DFT results

Calculations on a 2D sheet of bismuth diselenide in C2/m, No. 12 (3 layers) with HSE06+D3 yield a theoretical direct band gap of 1.561 eV.

With r2SCAN+rVV10, we obtain for a 2D sheet of CoTeI in P21/m, No. 11 (2 layers) a theoretical direct band gap of 0.953 eV.

With r²SCAN, we obtain for ordered ZnS0.5Te0.5 in R3m, No. 160 a theoretical direct band gap of 0.778 eV.

Calculations on the (110) face of potassium sodium phosphide KNa2P in Fm-3m, No. 225 (12.7 Å film) with SCAN+rVV10 yield a theoretical direct band gap of 0.724 eV.

With PBEsol, we obtain for the (11-20) face of Ba3Se2Po in P-3m1, No. 164 (9.5 Å film) a theoretical direct band gap of 1.672 eV.

Calculations on the (110) face of magnesium sulfide MgS2 in Pa-3, No. 205 (8.6 Å film) with HSE06 yield a theoretical direct band gap of 3.023 eV.

With HSE06, we obtain for the (010) face of ordered Zr0.5Ti0.5GeO4 in Cmm2, No. 35 (9.8 Å film) a theoretical direct band gap of 2.960 eV.

Calculations on the (110) face of ordered Hg0.5Zn0.5Se0.5Te0.5 in Pmn21, No. 31 (7.7 Å film) with N12-SX yield a theoretical direct band gap of 2.114 eV.

With PBEsol, we obtain for the (110) face of ordered Ge0.75Si0.25 in P21/m, No. 11 (10.1 Å film, hydrogen-capped) a theoretical direct band gap of 1.293 eV.

With HSE06+D3(BJ), we obtain for a 2D sheet of ordered Hf0.4Zr0.2Ti0.4S2 in C2/m, No. 12 (1 layer) a theoretical direct band gap of 1.416 eV.

Calculations on BeZn2SeTe2 in P3m1 with HSE06 yield a theoretical direct band gap of 1.815 eV and a hole eff. mass (directional harmonic avg.) of 0.283 m_0.

Measurements on Cu2ZnI4 (I-42m) find a band gap of 3.1 eV (film, optical absorption). Calculations on the (101) face of copper zinc iodide Cu2ZnI4 in I-42m, No. 121 (5.3 Å film) with sX-LDA yield a theoretical direct band gap of 3.817 eV.

With HSEsol, we obtain for the (11-20) face of CaMg2AsSb in P3m1, No. 156 (13.5 Å film) a theoretical direct band gap of 1.630 eV.

With LDA, we obtain for the (010) face of titanium tantalum aluminum carbide TiTaAl2C4 in C2/m, No. 12 (6.2 Å film) (remark: doubtful: the gap is so narrow that the bands may be crossed or inverted) a theoretical direct band gap of 0.200 eV.

In the lab, MgGeN2 (Pna21) shows a band gap of 4.28 eV (film, optical transmittance). Calculations on the (001) surface of MgGeN2 in P21/c (8.3 Å film) with PBEsol yield a theoretical direct band gap of 1.065 eV.

With HSE06, we obtain for the (100) face of beryllium cadmium telluride BeCd3Te4 in I-42m, No. 121 (6.3 Å film) a theoretical direct band gap of 1.190 eV.

Calculations on the (101) face of Zr2N2O in I4/mmm, No. 139 (7.5 Å film) with HSE06 yield a theoretical direct band gap of 3.774 eV.

With HSE06, we obtain for the (11-20) face of intermetallic SrCuBi in P-6m2, No. 187 (4.5 Å film) a theoretical direct band gap of 0.576 eV.

With GW (G0W0 from r2SCAN), we obtain for a 2D sheet of ordered GeSe0.5Te0.5 in Pmc21, No. 26 (2 layers) (remark: doubtful: the cells may differ in a second way, such as a distortion that only some of them made, so their differences needn't come from the stated change) a theoretical direct band gap of 0.972 eV.

Calculations on the (001) face of dilithium oxide in P42/mnm, No. 136 (10.7 Å film) with r²SCAN yield a theoretical direct band gap of 3.689 eV.

Calculations on the (001) surface of AlSiP3 in Pnma (9.1 Å film) with r2SCAN+D3(BJ) yield a theoretical direct band gap of 0.764 eV.

Calculations on the (110) face of Al2GeTe in I-42d, No. 122 (19.0 Å film) with PBEsol yield a theoretical direct band gap of 0.824 eV.

Calculations on the (010) face of cadmium mercury zinc selenide CdHgZnSe3 in Cm, No. 8 (10.5 Å film) with PBEsol yield a theoretical direct band gap of 0.979 eV.

Calculations on the (001) face of copper zirconium sulfide Cu2ZrS3 in C2/m, No. 12 (12.8 Å film) with HSE06 yield a theoretical direct band gap of 1.455 eV.

With HLE17, we obtain for the (10-10) surface of SrCa2O3 in P-3m1 (9.0 Å film) a theoretical direct band gap of 1.384 eV.

With HSE12s, we obtain for the (100) face of CuGa2AsTe2 in I-4m2, No. 119 (4.2 Å film) a theoretical direct band gap of 1.052 eV.

Calculations on the (110) surface of Mg2SeTe in I-42d (17.5 Å film) with HISS yield a theoretical direct band gap of 3.735 eV.

With PBEsol, we obtain for the (100) face of ordered Si0.5Sn0.5 in C2, No. 5 (8.5 Å film, hydrogen-capped) a theoretical direct band gap of 1.728 eV.

With HSE06, we obtain for the (101) surface of CsSrBi in P4/nmm (9.6 Å film) a theoretical direct band gap of 1.251 eV.

Calculations on the (010) face of ordered Mg0.5Cd0.5Se0.5Te0.5 in Cc, No. 9 (17.6 Å film) with HSE06 yield a theoretical direct band gap of 2.580 eV.

With r²SCAN, we obtain for the (110) face of dilithium metasilicate in Cmc21, No. 36 (4.7 Å film) a theoretical direct band gap of 4.514 eV.

With HSE06+D3, we obtain for a 2D sheet of ZrSe2I2 in C2/m, No. 12 (2 layers) a theoretical direct band gap of 2.112 eV.